r2SCAN predicts that In2S3 (R-3c) has a length of lattice vector a of 6.602 Å and a length of lattice vector c of 17.74 Å. Experiment gives it a = 6.561, c = 17.57 Å (diffraction).
r2SCAN predicts that MgZr₃N (No. 63) has a length of lattice vector a of 3.320 Å, a b lattice parameter of 12.19 Å and a length of lattice vector c of 9.239 Å.
r2SCAN predicts that MgScZnIn (No. 216) has a length of lattice vector a of 6.829 Å, a density of 5.203 g/cm³, a mean nearest-neighbour distance of 2.957 Å and a minimum distance between any two atoms of 2.957 Å.
r2SCAN gives Ga₄Al₃N₇ (No. 8) a length of lattice vector a of 13.67 Å, a b lattice parameter of 3.144 Å and a length of lattice vector c of 7.694 Å.